First-principles data

WC gives elpasolite LuLiCs₂Cl₆ a cell volume per atom of 27.5 Å³/atom.
SevenNet-l3i5 (machine-learned potential) gives Al₂GaScN₄ in P4̄2m, No. 111 a cell volume per atom of 11.9 Å³/atom.
PBEsol predicts that SnHfSe₄ in P4̄m2, No. 115 (at 2 GPa) has a cell volume per atom of 23.6 Å³/atom.
Experiment gives unstrained GeS (Pnma) a volume of 20.54 Å³/atom (diffraction). rev-vdW-DF2 predicts that orthorhombic GeS in Pnma, No. 62 (-2.4% biaxial strain in the (100) plane) has a cell volume per atom of 20.0 Å³/atom.
PBEsol predicts that AlWTi in P6̄m2, No. 187 (at 5 GPa) has a cell volume per atom of 15.1 Å³/atom.
In experiments on TaC (Fm-3m), the volume is 11.04 Å³/atom (diffraction). PBEsol gives TaC in P6₃/mmc, No. 194 a cell volume per atom of 12.9 Å³/atom.
PBEsol gives KLaHf2O6 in P4/mmm a cell volume per atom of 13.6 Å³/atom.
MACE-MPA-0 (machine-learned potential) gives Al₂Ga₃N₃As₂ in R3m, No. 160 a cell volume per atom of 15.4 Å³/atom.
PBEsol gives CaAgO2 in Cmme (+1.2% uniaxial strain along [001]) a cell volume per atom of 13.2 Å³/atom.
GFN1-xTB (tight binding) gives AlB₃N₄ in Imm2, No. 44 (remark: doubtful: it relaxed to a cell whose proportions differ from the given one's by over 8%) a cell volume per atom of 11.6 Å³/atom.
LDA predicts that NbTaP₂ in C2, No. 5 (+0.5% biaxial strain in the (010) plane) has a cell volume per atom of 15.3 Å³/atom.
Experiment gives V2O3 (R-3c) a volume of 9.88 Å³/atom (diffraction). MACE-MPA-0 (machine-learned potential) gives V₂O₃ in Pnma, No. 62 a cell volume per atom of 10.0 Å³/atom.